DFT results

We ran r²SCAN on N3TaZr (R3c) and found that its crystal density is 8.61 g/cc and its cohesive energy is 7.08 eV atom⁻¹.
Measurements on Fe2P (P-62m) find a saturation moment per atom of 0.9567 μB (hexagonal Fe2P type, magnetisation). When barringerite (Fe2P) is calculated with PBE, the magnetic moment is 0.98 μB per atom.
When Nd2CuO4-type La2O4Pd is calculated with r²SCAN, the magnetic moment is 0.00 μB per atom.
When K2PtTe2 (Immm) is calculated with DD-r²SCANH with spin-orbit coupling, the calculated band gap is 1.75 eV.
We ran r²SCAN on NH4FeS2 (I-42d) and found that its formation energy from the elements is -0.44 eV atom⁻¹.
As measured, Cs2Cd3Te4 (Ibam) has a band gap of 2.45 eV (direct). We ran r²SCAN+rVV10 on Cs2Cd3Te4 (Ibam) and found that its calculated band gap is 2.15 eV.
When Br7F3Nb2 (C2) (start: r²SCAN) is calculated with GW (G₀W₀@r²SCAN), the calculated band gap is 3.71 eV.
We ran PBE on Ni2Sb2TiZn (P-4m2) and found that its formation energy from the elements is -0.42 eV atom⁻¹.
We ran HSEsol on ordered GeSe0.5S0.5 (Pmc21) and found that its mean atomic volume is 21.3 Å^3/atom.
We ran r²SCAN+rVV10 on Cl4Tc (P2/c) and found that its formation energy from the elements is -1.02 eV atom⁻¹.
When Co6Fe6Sc (C2/m) is calculated with PBE, the mean atomic volume is 12.1 Å^3/atom.
We ran HSE06 with spin-orbit coupling on I4PdRb2 (P4/mmm) and found that its minimum direct gap minus fundamental gap from HSE06 with spin-orbit coupling is 0.29 eV and its decrease in the HSE06 bandgap on including SOC is 0.06 eV.
We ran r²SCAN on AlCuHf (Imma) and found that its formation energy from the elements is -0.40 eV atom⁻¹.
We ran G₀W₀@r²SCAN on LaNa3S3 (Pm-3m) and found that its G0W0-corrected r2SCAN minimum direct band gap is 3.29 eV and its difference between the direct and fundamental band gaps (G0W0 from r2SCAN) is 0.00 eV.
When Mg2ZrBr6 (P3m1) is calculated with r²SCAN+rVV10, the mass of bromine liberated in step 1 relative to initial sample mass is 12.9 %.
When CaF6Si (Fm-3m) is calculated with PBE0, the calculated band gap is 10.45 eV.
We ran r²SCAN on Hg13Li2Mn2O3 (P2/m) and found that its calculated band gap is 0.00 eV.
When F5MnRb2 (P4/mmm) is calculated with r²SCAN, the mean atomic volume is 18.9 Å^3/atom.
We ran r²SCAN on As4La2Ni3 (P-4m2) and found that its mean atomic volume is 18.6 Å^3/atom.
We ran r²SCAN on MgAu2O4 (I41/a) and found that its crystal density is 9.66 g/cc, its E_hull (compound itself excluded from the hull) is -17 meV/atom and its cohesive energy is 3.81 eV atom⁻¹.
When B4BeH16Mg (P-4) is calculated with r²SCAN, the magnetic moment is 0.00 μB per atom.
We ran PBEsol+DMFT at 600 K, paramagnetic on ilmenite CoMnO3 (double counting: following, kelvin: 600) and found that its calculated energy gap of the paramagnetic state from dynamical mean-field theory is 2.5 eV, its largest long-time local moment (z component, paramagnetic DMFT) is 3.0 μ_B and its largest unscreened (instantaneous) local moment along one axis within DMFT is 3.14 μ_B.
When InPtY (Pnma) is calculated with r²SCAN, the magnetic moment is 0.00 μB per atom.
When AuKO2 (Immm) (temperature: 300) is calculated with Boltzmann equation in PET-MAD, on a structure that the potential relaxed and DFT didn't, the mean lattice thermal conductivity κ_L at room temperature (BTE, machine learning potential) is 3.98 W/m-K, the BTE-calculated κ_latt in the direction of easiest heat flow at room temperature (ML interatomic potential) is 9.17 W/m-K, the LTC in the most thermally resistive direction at room temperature from the phonon Boltzmann equation with MLIP force constants is 0.84 W/m-K, the κ_L,max/κ_L,min at room temperature (MLIP, BTE) is 10.87, the Tr(κ_L)/3 of the isotope-pure crystal at room temperature from the phonon Boltzmann equation with an ML interatomic potential is 4.00 W/m-K and the average fractional linewidth Γ/ω at room temperature from the phonon BTE with an ML potential is 3.7 %.
When Cr2MnNaO6 (C2/c) is calculated with PBE, the magnetic moment is 0.80 μB per atom.
When MnNi4O5 (R-3m) (transition: Néel) is calculated with PBE+U linear response, Monte Carlo, the antiferromagnetic ordering temperature T_N from linear-response exchange parameters is 277 K.
In experiments on VF4 (P21/c), the density is 3.15 g/cm³ (293 K, pyknometry) and the cohesive energy is 4.63 eV per atom (heats of formation). We ran r²SCAN+rVV10 on VF4 (P21/c) and found that its crystal density is 3.50 g/cc, its E_hull (compound itself excluded from the hull) is -38 meV/atom and its cohesive energy is 4.83 eV atom⁻¹.
Measurements on Al2BaO4 (P63) find a density of 3.99 g/cm³. When Al2BaO4 (P6322) is calculated with r²SCAN, the crystal density is 4.06 g/cc, the E_hull (compound itself excluded from the hull) is -20 meV/atom and the cohesive energy is 6.26 eV atom⁻¹.
We ran r²SCAN on B6GeNaP (Amm2) and found that its magnetic moment is 0.00 μB per atom.
In experiments on S3TaTl (Pnma), the volume is 22.97 Å³/atom (diffraction). When S3TaTl (Cmc21) is calculated with r²SCAN, the mean atomic volume is 27.7 Å^3/atom.
When Fe2KP2 (I4/mmm) (no spin) is calculated with r²SCAN, the calculated band gap is 0.00 eV.
We ran r²SCAN on FeSSe (Pmn21) and found that its bulk modulus K is 138 GPa.